Calculated properties

Ru2Nb3N5 (R-3m), at 9 GPa by PBE → density of states within about 0.2 eV of the Fermi level 0.355 states/eV per atom
Pb2ZrNbO6 (P4/mmm), +1.2% shear deformation between [110] and [001] by PBEsol (remark: doubtful: the cells may differ in a second way, such as a distortion that only some of them made, so their differences needn't come from the stated change) → density of states within about 0.2 eV of the Fermi level 0.336 states/eV per atom, energy relative to the unstrained cell -1.393 meV/atom, shear stress 0.063 GPa
ReSSe (P-6m2) by SCAN (remark: doubtful: it includes the strain energy of another functional's geometry) → formation energy -0.14 eV/atom
Si2CGe (R3m), (0001)-plane biaxial strain: -0.8% by PET-OMat-S (machine-learned potential) → volume 15.2 Å³/atom
SnGeSi2O8 (P1), -1.2% biaxial strain in the (001) plane by PET-OMAD-S (machine-learned potential) → energy relative to the unstrained cell 0.435 meV/atom, mean in-plane stress, positive in tension -0.389 GPa
Fe3Co3Si2 (R3m), (0001)-plane biaxial strain: -3% by PET-OMat-S (machine-learned potential) → volume 10.7 Å³/atom
rock-salt InN (Fm-3m), (001) biaxial strain, ε_∥ = -2.25%, ε_⊥ = 0 by MACE-MPA-0 (machine-learned potential) → energy relative to the unstrained cell 17.93 meV/atom, mean in-plane stress, positive in tension -10.71 GPa
alpha-quartz SiO2 (P3221), (0001) biaxial strain, ε_∥ = +1%, ε_⊥ = 0 by HSE06 → computed smallest direct gap 7.940 eV [observed: unstrained SiO2 (P42/mnm): optical gap 8.75 eV (single crystal, 290 K, optical absorption threshold)]